PBE gives Al5C3N (P63/mmc, No. 194) a calculated smallest direct gap of 2.117 eV. GW (G0W0 from PBE) predicts that Cs2IBr (Fm-3m, No. 225) has a calculated smallest direct gap of 6.250 eV. HSE03 predicts that Zn4SSe2Te (Pmm2, No. 25) (-1% uniaxial strain along [100]) has a calculated smallest direct gap of 1.923 eV. PBE0 predicts that BaSrHfTiO6 (Pmmm, No. 47) has a calculated smallest direct gap of 4.664 eV. GW (G0W0 from PBEsol) predicts that NbNO (I41md, No. 109) (at 4 GPa) has a calculated smallest direct gap of 2.258 eV. As measured, NbNO (P21/c) has an optical gap of 2.1 eV (at an unstated temperature, on a film). HSE06@PBE gives MgSn2O3 (P21/m, No. 11) (+2.4% uniaxial strain along [010]) a calculated smallest direct gap of 2.027 eV. GW (G0W0 from LDA) predicts that GaPO4 (I-4) has a calculated smallest direct gap of 8.227 eV. Experimentally, GaPO4 (P3121) has a band gap of 7.1 eV. r2SCAN0 predicts that cubic barium titanate (Pm-3m, No. 221) has a calculated smallest direct gap of 4.274 eV. Measurements on it find a band gap of 3.41 eV (thermal gap from high-temperature equilibrium conductivity (above 600 C), conductivity minimum vs PO2). PBEsol gives 14H-SiC (P3m1) (+1.6% biaxial strain in the (0001) plane) a calculated smallest direct gap of 2.791 eV. In experiments on unstrained SiC (cubic, F-43m), the smallest direct gap is 6.0 eV (300 K). LDA predicts that Na3AlP2 (C2/c, No. 15) (-3% biaxial strain in the (001) plane) has a calculated smallest direct gap of 1.697 eV. GW (G0W0 from PBE) predicts that SnGeSi6 (Pm, No. 6) (remark: doubtful: the step to a band edge, which was taken from another method's bands, may not hold here) has a calculated smallest direct gap of 0.762 eV. HSE06 gives CdHgSSe (R3m, No. 160) (-1% uniaxial strain along [0001]) a calculated smallest direct gap of 0.468 eV. PBE+D3(BJ) predicts that cesium lead bromide (I4/mcm, No. 140) has a calculated smallest direct gap of 1.689 eV. HSE06@PBE predicts that InGa5As6 (Pmm2, No. 25) (+2.25% shear strain between [001] and [100]) has a calculated smallest direct gap of 0.871 eV. LDA gives Mo2SSe2Te (P3m1, No. 156) (+1.6% biaxial strain in the (0001) plane) (remark: doubtful: the gap is so narrow that the bands may be crossed or inverted) a calculated smallest direct gap of 0.685 eV. HSE06@PBE gives β-quartz silica (-1.2% biaxial strain in the (10-10) plane) a calculated smallest direct gap of 7.789 eV. As measured, unstrained SiO2 (P42/mnm) has an optical gap of 8.75 eV (single crystal, 290 K, optical absorption threshold).